AlB2-type YB2: theory against experiment

Lattice constant c: calculated: vdW-DF3-opt2 3.845 Å; DFT (PBEsol) 3.821 Å; B3LYP 3.884 Å; revTPSS 3.838 Å; hybrid DFT (HSE06) 3.847 Å; HSEsol 3.824 Å; DFT (PBE) 3.856 Å; optB86b-vdW 3.849 Å; rVV10 3.886 Å; DFT-LDA 3.804 Å; PBE0 3.846 Å; r²SCAN0 3.851 Å; DFT (r2SCAN) 3.864 Å; HSE06+D3 3.808 Å | experiment: 3.846 Å (AlB2 type); 3.843 Å (polycrystal, X-ray diffraction); 3.825 Å (C32)
Thermal expansion at 300 K: calculated: r²SCAN, quasi-harmonic to first order 6.7 10⁻⁶/K; DFT (PBEsol) 5.913 10⁻⁶/K; DFT (r2SCAN) 6.7 10⁻⁶/K; PET-OMAD-S (machine-learned potential) 7.388 10⁻⁶/K | experiment: 8.5 10⁻⁶/K (along c, 300 to 900 K); 9.4 10⁻⁶/K (AlB2 type, along a, 293 to 873 K)
Density: calculated: DFT (r2SCAN) 5.04 g/cm³; r²SCAN+rVV10 5.06 g/cm³; DFT (PBE) 5.06 g/cm³; DFT (PBEsol) 5.173 g/cm³ | experiment: 5.07 g/cm³ (AlB2 type, X-ray density); 5.05 g/cm³ (AlB2 type, calculated from lattice parameters)
Lattice constant a: calculated: DFT (r2SCAN) 3.3 Å; LAK 3.313 Å; r²SCAN0 3.294 Å; DFT (PBEsol) 3.274 Å; DFT-LDA 3.245 Å; r²SCAN+rVV10 3.294 Å; rev-vdW-DF2 3.286 Å; r²SCAN+D3 3.286 Å; RPBE 3.315 Å; hybrid DFT (HSE06) 3.286 Å; B3LYP 3.306 Å; revPBE+D3 3.253 Å; PBE0 3.288 Å; DFT (PBE) 3.294 Å | experiment: 3.298 Å (AlB2 type); 3.304 Å (AlB2 type)
Band gap: calculated: MS2 0.00 eV; DFT (r2SCAN) 0.00 eV; DFT (PBE) 0.00 eV; r²SCAN+rVV10 0.00 eV; BEEF-vdW 0.00 eV; DFT-LDA 0.00 eV; DFT (PBEsol) 0.00 eV; PW91 0.00 eV; hybrid DFT (HSE06) 0.00 eV; rev-vdW-DF2 0.00 eV; SG4 0.00 eV; optB88-vdW 0.00 eV; rMS-RPBEl 0.00 eV; vdW-DF2 0.00 eV | experiment: 0 eV (metallic, no gap)
Resistivity at 300 K: calculated: DFT (r2SCAN) 14.63 μΩ cm; DFT (PBEsol) 12.94 μΩ cm | experiment: 39 μΩ cm (300 K)